Calculated properties

| Crystal | Symmetry | System | Functional | Remark | Formation energy from the elements [eV/atom] | expt. |
|---|---|---|---|---|---|---|
| PbHgTe2 | R-3m | - | DFT (PBE) | - | -0.2 | - |
| Cd2PbS3 | Cc | P1-ordered | DFT (PBEsol) | - | -0.5 | - |
| HgCd4Te5 | I-4 | - | DFT (PBEsol) | - | -0.3 | - |
| AlYSc2O6 | R3 | - | MACE-MPA-0+D3(BJ) (machine-learned potential) | - | -3.6 | - |
| Ga5Li18Si3 | P3m1 | - | DFT (PBEsol) | doubtful: it includes the strain energy of another functional's geometry | -0.2 | - |
| Mo2SrBaO6 | P4/mmm | - | DFT-LDA | doubtful: it includes the strain energy of another functional's geometry | -2.8 | - |
| Al5Sb4Bi | I-4m2 | - | PET-OMAD-S (machine-learned potential) | - | -0.1 | - |
| WSe3 | P4/nmm | - | DFT (PBE) | doubtful: it includes the strain energy of another functional's geometry | 0.2 | - |
| InAl2B2N5 | R3m | - | DFT (r2SCAN) | - | -0.7 | - |
| Nb2HfN3 | P4/mmm | - | PET-OMAD-S (machine-learned potential) | - | -1.4 | - |
| Sc2GeSiO7 | Cm | - | optB88-vdW | doubtful: it includes the strain energy of another functional's geometry | -3.1 | - |
| CrTe2 | Pa-3 | FM | revPBE | doubtful: it includes the strain energy of another functional's geometry | -0.1 | - |
| cubic CrLaO3 | - | - | DFT (PBE) | not the ground state; doubtful: it includes the strain energy of another functional's geometry | -2.7 | CrLaO3 (Pnma): formation enthalpy = -1536 kJ/mol (298.15 K, from solid-state cell emf measured at 875-1175 K) |
| SnGeO4 | P-3m1 | - | r²SCAN+rVV10 | - | -1.6 | - |
| AlB2N3 | P63/mmc | - | DFT-LDA | doubtful: it includes the strain energy of another functional's geometry | 0.0 | - |
| TiPbN2 | R-3m | - | DFT (PBEsol) | doubtful: it includes the strain energy of another functional's geometry | -0.5 | - |
| AgCoP4 | P21/c | - | vdW-DF-cx | - | -0.1 | - |
| PtSnS2Se2 | P3m1 | - | r²SCAN+rVV10 | doubtful: it includes the strain energy of another functional's geometry | -0.5 | - |
| AuGeN | P63mc | - | PET-OMat-S (machine-learned potential) | doubtful: it relaxed to a cell whose proportions differ from the given one's by over 8% | 0.3 | - |
| AuGa3In2Sb6 | P3m1 | - | DFT-LDA | - | 0.0 | - |
| CuMg3O4 | Cm | - | DFT (PBEsol) | - | -2.2 | - |
| Sn2Pb3Se4Te | I4mm | - | DFT (PBE) | doubtful: it includes the strain energy of another functional's geometry | -0.5 | - |
| SnGe2Si3N8 | Pm | - | SCAN | doubtful: it includes the strain energy of another functional's geometry | -0.6 | - |
| Sc4YN5 | R-3m | - | PET-MAD-S 1.6 (machine-learned potential) | - | -2.1 | - |
| BiKTe2 | R-3m | - | PW91 | - | -0.7 | - |
| SnIn2CuO6 | P-6m2 | - | DFT (r2SCAN) | doubtful: it includes the strain energy of another functional's geometry | -1.4 | - |
| AlCo2Sb | Pmn21 | - | MACE-MPA-0 (machine-learned potential) | - | -0.2 | - |
| TaYO4 | Cmmm | - | DFT (PBEsol) | - | -3.2 | TaYO4 (M' monoclinic, P2/c): formation enthalpy = -2067 kJ/mol (powder, 298 K, oxide melt solution calorimetry with literature oxide enthalpies) |
| HfSc2CaO6 | P4/mmm | - | DFT (PBE) | - | -2.8 | - |
| NbTaHf2N4 | P-6m2 | - | DFT (r2SCAN) | - | -1.6 | - |
| MgSnTe2 | P-6m2 | - | PBE+D3(BJ) | - | -0.3 | - |
| WPdTe4 | P-3m1 | - | DFT-LDA | doubtful: it includes the strain energy of another functional's geometry | 0.0 | - |